Simulation summary

## ReO3-type CaZrF6, (001) facet, 12.8 Å slab
HISS results
calculated VBM–CBM gap: 10.01 eV

## V2MoCr (space group Fm-3m), (110) facet, 8.4 Å slab
HSE06 results
calculated VBM–CBM gap: 0.00 eV

## InAlAs2 (space group P3m1), (11-20) facet, 4.1 Å slab
GW (G0W0@r2SCAN) results
calculated VBM–CBM gap: 3.30 eV

## Hf2Zr2C3 (space group P-1), (001) facet, 5.6 Å slab
MS-B86bl results
calculated VBM–CBM gap: 0.00 eV

## MgCu3Zn2 (space group P63/mmc), (10-10) facet, 10.8 Å slab
r2SCAN results
calculated VBM–CBM gap: 0.00 eV

## Au3Sn3Bi2Sb (space group P1)
HSE06 results
calculated VBM–CBM gap: 0.00 eV

## NpS2 (space group P4/nmm), (001) surface, 14.9 Å film
LDA results
calculated VBM–CBM gap: 0.00 eV

## Fe2Co5Ni2Pd3 (space group C2/m)
HSE06 results
calculated VBM–CBM gap: 0.00 eV

## BeTlSbCl6 (space group P3)
HSE06 results
calculated VBM–CBM gap: 4.75 eV

## VOF3 (space group Cmc21), two-dimensional structure, 1-layer
r2SCAN+D3(BJ) results
calculated VBM–CBM gap: 3.47 eV

## SrRuIrGa2 (space group I-4m2), (100) surface, 10.6 Å film
MS1 results
calculated VBM–CBM gap: 0.00 eV

## Ca5In (space group P-1)
r2SCAN results
calculated VBM–CBM gap: 0.00 eV

## FeCo5 (space group P4/mmm), (110) surface, 5.2 Å film
vdW-DF-C09 results
calculated VBM–CBM gap: 0.00 eV

## Pt2Cu (space group I4/mmm), (001) facet, 5.6 Å slab
HSE06 results
calculated VBM–CBM gap: 0.00 eV

## GaTe (space group R-3m), two-dimensional structure, 2-layer slab
HISS results
calculated VBM–CBM gap: 1.77 eV
observed: GaTe (C2/m): band gap 1.67 eV (nanostructure, 4 layers, room-temperature photoluminescence peak)

## Pd2Te3 (space group R-3c), (10-11) facet, 8.6 Å slab
r2SCAN results
calculated VBM–CBM gap: 0.00 eV

## GeSbTe3 (space group R-3), sheet, 1 layer
HISS results
calculated VBM–CBM gap: 1.39 eV

## In2AlPAs2 (space group I-4m2), (100) facet, 4.2 Å slab
r2SCAN results
calculated VBM–CBM gap: 1.99 eV

## Au5Zn2 (space group C2/c), (001) facet, 3.7 Å slab
r2SCAN results
calculated VBM–CBM gap: 0.00 eV

## SnGeIn4Te8 (space group C2/m), sheet, 2 layers
HISS results
remark: doubtful: the cells may differ in a second way, such as a distortion that only some of them made, so their differences needn't come from the stated change
calculated VBM–CBM gap: 0.47 eV

## Pt5Al (space group P-62m), (10-10) surface, 8.3 Å film
HSE06 results
calculated VBM–CBM gap: 0.00 eV

## Fe3Co2Pt4Ni (space group Pmm2), (110) facet, 8.6 Å slab
PBEsol results
calculated VBM–CBM gap: 0.00 eV

## Ti2CF2 MXene, two-dimensional structure, 3-layer slab
HSE06+D3(BJ) results
calculated VBM–CBM gap: 0.00 eV

## PdPtAg2O4 (space group P2/m)
r2SCAN-L results
calculated VBM–CBM gap: 0.16 eV